When MgV<sub>2</sub>O<sub>5</sub> (Cmcm, No. 63) is calculated with HSE06, the formation energy is -2.7 eV/atom.

When CrOF (Pmmn) is calculated with derived from the RPA on the spins' coupling (on r²SCAN+U's orbitals) (remark: too small to rank the orders), the RPA stabilization energy of the lowest antiferro- or ferrimagnetic order over FM is 1 meV per magnetic atom.

We ran AFQMC on cohesion (against r²SCAN) on barium zinc tungstate (Fm-3m, No. 225) and found that its ΔE<sub>coh</sub> (AFQMC − DFT) is 0.00 eV/atom.

When the (112) surface of NbMo5 (Cmmm) is calculated with r2SCAN, the γ<sub>surf</sub> is 3.3 J/m^2.

When Sr6Ca7H26 (C2/m) is calculated with r2SCAN, the V/N is 15 A^3/atom.

We ran r²SCAN+rVV10 on the (010) surface of P4O7Se (P-1) and found that its γ<sub>surf</sub> is 0.1 J/m^2.

When zinc indate (Imma, No. 74) is calculated with r2SCAN, the V/N is 13 A^3/atom.

We ran r²SCAN+rVV10 on the (10-2) surface of C6O2F4 (P21/c) and found that its γ<sub>surf</sub> is 0.1 J/m^2.

We ran r2SCAN on the (111) surface of Sc2Ni3Si4 (Cmce) (no spin) and found that its γ<sub>surf</sub> is 1.8 J/m^2.

When chalcopyrite cadmium silicon arsenide is calculated with derived from r²SCAN and from AFQMC on cohesion (with the RPA's size correction), the AFQMC cohesive energy density is 0.1303 eV/Å³.

When a (101)-oriented C<sub>13</sub>H<sub>7</sub>NF<sub>4</sub> surface (P-1, No. 2) is calculated with r²SCAN+rVV10, the γ<sub>surf</sub> is 0.1 J/m^2.

We ran r2SCAN on Y<sub>3</sub>IrO (Cmcm, No. 63) and found that its net magnetization is 0.0 μB per atom.

When tellurium dibromide (P1, No. 1) is calculated with DD-r²SCANH with spin-orbit coupling, the difference between the lowest direct and fundamental band gaps (E<sub>dir</sub> − E<sub>g</sub>) in DD-r2SCANH is 0.03 eV.

When C14 Ti<sub>2</sub>Ni<sub>3</sub>Si (double counting: fixed, bands: pbesol, kelvin: 600) is calculated with PBEsol+DMFT at 600 K with a fixed double counting, paramagnetic, the DMFT-calculated electronic gap of the paramagnet is 0.0 eV, the DMFT mass enhancement is 1.32, the Sommerfeld coefficient γ per formula unit from DMFT is 23.8 mJ/(mol K²), the DMFT persistent local moment is 0.31 μB and the equal-time local moment from DMFT is 1.65 μB.

When a (100)-oriented Ni<sub>2</sub>MnGa surface (I4/mmm, No. 139) is calculated with r2SCAN, the E<sub>vac</sub> − E<sub>F</sub> is 4.5 eV.

We ran r2SCAN on AgZn<sub>2</sub>GaS<sub>4</sub> (Pmn2<sub>1</sub>, No. 31) and found that its G-modulus is 28 GPa and its Young's modulus E is 75 GPa.

When Mg<sub>6</sub>VO<sub>8</sub> (Fm-3m, No. 225) is calculated with HSE06, the V/N is 10 A^3/atom.

We ran r2SCAN on Mn2Rh (I4/mmm) and found that its formation energy is -0.4 eV/atom.

We ran G₀W₀@HSE06 on lithium chromate(V) (Pmn2<sub>1</sub>, No. 31) and found that its minimum spin-conserving direct band gap (HSE06+G0W0) is 3.34 eV, its CBM spin splitting ΔE<sub>CBM</sub> (G₀W₀/HSE06) is 0.71 eV, its bandgap from single-shot GW on top of HSE06 is 3.22 eV and its splitting between majority- and minority-spin valence band edges in HSE06-based G0W0 is 2.41 eV.

When Cu<sub>2</sub>Ga<sub>2</sub>Te<sub>3</sub>S (C2, No. 5) is calculated with HSE06+D3, the calculated VBM–CBM gap is 1.6 eV.

When a (0001)-oriented Ho<sub>3</sub>ScO<sub>6</sub> surface (R-3, No. 148) is calculated with r²SCAN+rVV10 (remark: perhaps lowered by a distortion), the γ<sub>surf</sub> is 1.7 J/m^2.

When Fe14GaSi (P4/mmm) is calculated with r2SCAN, the net magnetization is 2.3 μB per atom.

When NaPd5Si2 (I4/mmm) is calculated with r2SCAN, the net magnetization is 0.0 μB per atom.

We ran r²SCAN+DMFT at 600 K with a fixed double counting on ZrTi<sub>3</sub>N (Pm-3m, No. 221) (double counting: fixed, bands: r2scan, kelvin: 600) and found that its share of the density of states projected onto magnetic ions at the poorer gap edge in dynamical mean-field theory (0 if there is no gap or a wide band sets it) is 0.00 %.

When Fe<sub>5</sub>Co<sub>24</sub> (I-43m, No. 217) is calculated with r²SCAN+DMFT at 600 K with a fixed double counting, paramagnetic, the DMFT-calculated electronic gap of the paramagnet is 0.0 eV, the max. local √⟨m_z²⟩ (DMFT) is 2.75 μB and the largest long-lived local moment of the paramagnet along a single axis from dynamical mean-field theory is 2.49 μB.

We ran r²SCAN+rVV10 on a (10-1)-oriented SiPN<sub>3</sub> surface (P2<sub>1</sub>, No. 4) and found that its γ<sub>surf</sub> is 1.6 J/m^2.

We ran HSE06 on KInSe<sub>2</sub> (I4/mcm, No. 140) and found that its calculated minimum direct band gap is 2.72 eV. In experiments on KInSe2 (C2/c), the band gap is 2.71 eV (film, UV/visible spectroscopy).

When Li2RhGa (F-43m) is calculated with a learned potential, quasi-harmonic to first order, on a structure that the potential relaxed and DFT didn't, the average linear thermal expansion coefficient at 300 K (machine-learning potential) is 15.2 10⁻⁶/K, the mean linear thermal expansion coefficient from 300 to 1000 K predicted by a machine-learning potential is 16.8 10⁻⁶/K, the thermodynamic Grüneisen parameter at 300 K computed with a machine-learned interatomic potential is 1.42, the α<sub>V</sub> K<sub>T</sub> (300 K, ML potential) is 3.86 MPa/K, the α<sub>a</sub>(300 K) from a machine-learned interatomic potential is 15.2 10⁻⁶/K and the linear thermal expansivity parallel to b at T = 300 K (machine-learned force field) is 15.2 10⁻⁶/K.

We ran r²SCAN+rVV10 on AsTe (Fm-3m, No. 225) and found that its ρ is 6.63 g/cc, its ΔE vs. competing phases is 124 meV per atom, its cohesive energy is 2.65 eV/atom and its density of states at the Fermi energy is 0.48 per eV per atom.

We ran HSE06 on Y<sub>3</sub>RuO<sub>6</sub> (R-3, No. 148) and found that its calculated minimum direct band gap is 2.21 eV.

We ran r2SCAN on Bi<sub>5</sub>Ir<sub>2</sub>O<sub>12</sub> (C2/m, No. 12) and found that its G-modulus is 48 GPa and its Young's modulus E is 128 GPa.

When MgVF<sub>5</sub> (C2/c, No. 15) is calculated with r²SCAN+U, the ρ is 3.30 g/cc and the ΔE vs. competing phases is 91 meV per atom.